Calculated properties

## L10 CuNi
MACE-MPA-0 (machine-learned potential) results
V/N: 11.5 Å^3/atom

## ordered Si0.75Ge2.25N4 (No. 1)
LDA results
V/N: 11.7 Å^3/atom

## CdHgSTe (No. 160)
PBEsol results
V/N: 29.7 Å^3/atom

## TiIrSi2 (No. 31)
PET-OMat-S (machine-learned potential) results
V/N: 14.2 Å^3/atom

## Cd3SSe2 (No. 36)
r2SCAN results
V/N: 27.7 Å^3/atom

## face-centered cubic K
PBE results
V/N: 73.4 Å^3/atom
measured: K (Im-3m): volume = 75.62 Å³/atom (diffraction)

## Au4N3F3 (C2)
PBE results
V/N: 15.5 Å^3/atom

## NiSb2 (No. 58)
PET-OMat-S (machine-learned potential) results
V/N: 21.5 Å^3/atom
measured: volume = 19.00 Å³/atom (diffraction)

## NaIn (No. 221)
LAK results
V/N: 27.4 Å^3/atom
measured: NaIn (Fd-3m): volume = 24.63 Å³/atom (diffraction)

## MoSeTe (No. 164)
PET-OMAD-S+D3(BJ) (machine-learned potential) results
V/N: 20.7 Å^3/atom

## Mg3SnPb2S3Se3 (Cm)
PBE results
V/N: 23.7 Å^3/atom

## Mg2CdZn3Se6 (No. 157)
LDA results
V/N: 23.7 Å^3/atom

## TaW (Cmmm)
MACE-MPA-0 (machine-learned potential) results
V/N: 17.0 Å^3/atom

## In2SbCl (No. 187)
rev-vdW-DF2 results
V/N: 39.1 Å^3/atom

## Ti3CN2 (No. 164)
PET-MAD-S 1.6 (machine-learned potential) results
V/N: 9.8 Å^3/atom

## CuAl3 (No. 12)
r2SCAN results
V/N: 14.7 Å^3/atom